First-principles data

When Co2 La1 Pb2 Zr1 (P-3m1, #164) is calculated with PBEsol, the mean atomic volume is 21.2 Å3/atom.

When Al1 Ti1 W1 (I4mm, #107) is calculated with PBEsol, the mean atomic volume is 15.6 Å3/atom.

When Ba2 F2 O1 Se2 Ta2 (I4/mmm, #139) is calculated with MACE-MPA-0 (machine-learned potential), the mean atomic volume is 20.2 Å3/atom.

When Co2 Fe1 Ir6 Zr3 (C2/m, #12) is calculated with r2SCAN (remark: not the ground state; doubtful: it relaxed to a cell whose proportions differ from the given one's by over 8%), the mean atomic volume is 15.3 Å3/atom.

When Cd1 Se4 Te1 Zn4 (Imm2, #44) is calculated with r2SCAN+rVV10, the mean atomic volume is 24.6 Å3/atom.

When Cd3 S2 Te1 (P3m1, #156) is calculated with PBEsol, the mean atomic volume is 27.6 Å3/atom.

When MoCr5 (C2/m) is calculated with HSE06, the mean atomic volume is 11.9 Å3/atom.

We ran PBEsol on Ge1 Ir1 W1 (F-43m, #216) and found that its mean atomic volume is 17.1 Å3/atom.

When Ag2 S2 Se2 Si1 Zn1 (C2, #5) is calculated with HSE06, the mean atomic volume is 22.6 Å3/atom.

We ran PBEsol on WO3 (Pbcm) (+1.5% uniaxial strain along [100]) and found that its mean atomic volume is 14.0 Å3/atom. In the lab, unstrained WO3 (P21/c) shows a volume of 13.24 Å³/atom (diffraction).

We ran PBEsol on Al3 Co2 Si1 (Pn-3m, #224) and found that its mean atomic volume is 14.1 Å3/atom.

We ran LDA on Ge1 O8 Si2 Sn1 (Cmmm, #65) and found that its mean atomic volume is 9.0 Å3/atom.

We ran HSE06 on Fe2 Ga1 V1 (Fm-3m, #225) (under biaxial strain of -0.75% in the (001) plane) and found that its mean atomic volume is 11.1 Å3/atom.

We ran r2SCAN+rVV10 on Cu2 Ga2 S1 Se3 (C2, #5) (pressurized to 4 GPa) and found that its mean atomic volume is 19.7 Å3/atom.

When ordered CdS0.6Te0.4 (I-4m2, #119) is calculated with LDA, the mean atomic volume is 27.8 Å3/atom.

When La1 P2 Ru2 (I4/mmm, #139) is calculated with r2SCAN, the mean atomic volume is 17.8 Å3/atom.